Computed values

formula & space group & case & theory & remark & result & observed \\
\hline
Ba2BiO6Sc & P4/mmm & +3% biaxial strain in the (001) plane & DFT (PBEsol) & - & strain along the (001) plane normal -1.473 % & - \\
Ga4SSe2Te & P3m1 & -4.5% biaxial strain in the (0001) plane, other dimensions held & PET-MAD-S 1.6+D3(BJ) (machine-learned potential) & - & elastic strain energy 42.89 meV/atom; mean in-plane stress σ∥ (positive = tensile) -6.735 GPa & - \\
TiNbCAs & R3m & - & PET-OMat-S (machine-learned potential) & - & volume per atom 14.1 Å³ per atom & - \\
S2SeZn3 & P3m1 & at 6 GPa & DFT (PBEsol) & without LO-TO splitting & highest Γ-point phonon frequency 363 cm⁻¹ & - \\
CoFe & P3m1 & - & MACE-MPA-0 (machine-learned potential) & - & formation energy per atom 0.07 eV atom⁻¹ & - \\
ordered Ga0.875Al0.125P & P-4m2 & +2.4% biaxial strain in the (001) plane, other dimensions held & PBEsol+D3 & - & calculated lowest direct band-gap energy E_dir 1.345 eV & - \\
Li2NbBiS6 & R-3 & - & AM05 & - & formation energy per atom -0.56 eV atom⁻¹ & - \\
Cr2Cu2O11V2 & C2/m & - & r2SCAN meta-GGA & - & net magnetization 0.12 μB per atom & - \\
ZrTiN2 & P4/mmm & +1% biaxial strain in the (110) plane, other dimensions held & SCAN & - & density of states N(E) averaged over approximately EF ± 0.2 eV 0.410 states/eV per atom; Fermi-surface average of vF 7.444 10⁵ m/s & - \\
MoPt & P-6m2 & - & WC & - & density of states N(E) averaged over approximately EF ± 0.2 eV 0.756 states/eV per atom; Fermi-surface average of vF 5.685 10⁵ m/s & - \\
PbSe2Te2Zn3 & Pm & - & r2SCAN meta-GGA & - & volume per atom 28.9 Å³ per atom & - \\
CoPd & P3m1 & - & RPBE & doubtful: it includes the strain energy of another functional's geometry & formation energy per atom 0.06 eV atom⁻¹ & - \\
S6TaTe2W3 & P3m1 & -0.75% uniaxial strain along [1-100] & PBE+D3(BJ) & - & calculated E_gap 0.00 eV & - \\
CsCl-type HfPt & - & - & DFT (PBEsol) & - & volume per atom 17.9 Å³ per atom & volume = 16.85 Å³/atom (diffraction) \\
Ca3Zn2O5 & R-3m & - & MACE-MPA-0 (machine-learned potential) & - & elastic constant C44 48.82 GPa & - \\
AgAuB2C2 & P-3m1 & -3% biaxial strain in the (0001) plane, other dimensions held & rev-vdW-DF2 & - & density of states N(E) averaged over approximately EF ± 0.2 eV 0.246 states/eV per atom; elastic strain energy 45.21 meV/atom; mean in-plane stress σ∥ (positive = tensile) -23.36 GPa & - \\
chromium vanadate-III & - & -1.5% uniaxial strain along [001], other dimensions held & PW91 & - & net magnetization 0.50 μB per atom & - \\
MnSnO4 & Cmmm & - & RPBE & doubtful: it includes the strain energy of another functional's geometry & formation energy per atom -1.35 eV atom⁻¹ & - \\
GeSi3Sn2 & Imm2 & - & DFT-LDA & - & volume per atom 24.2 Å³ per atom & - \\
MgZn2O3 & P3m1 & -3% uniaxial strain along [1-100], other dimensions held & HSE06@PBE & - & calculated lowest direct band-gap energy E_dir 3.113 eV & MgZn2O3 (alloy, P63mc): band gap = 3.99 eV (film, optical transmission) \\
Bi4SnTe7 & P-3m1 & - & DFT-LDA & - & calculated lowest direct band-gap energy E_dir 0.264 eV & - \\
VPt2Si3 & Pmc21 & - & r2SCAN meta-GGA & - & mass per unit volume 10.17 g cm⁻³; mean distance to the closest neighbouring atom 2.430 angstrom; lattice constant a 3.474 angstrom; lattice parameter b 9.094 angstrom; unit-cell parameter c 5.428 angstrom; mean bond length between the V site and its 10 nearest neighbours 2.603 angstrom & - \\
strontium aluminum tantalate (Sr2AlTaO6) & I4/m & - & DFT (PBEsol) & without LO-TO splitting & highest Γ-point phonon frequency 858 cm⁻¹ & - \\
CoKO7V2 & P2/c & - & PBE+U & - & largest atomic spin magnetic moment 0.000 μB & - \\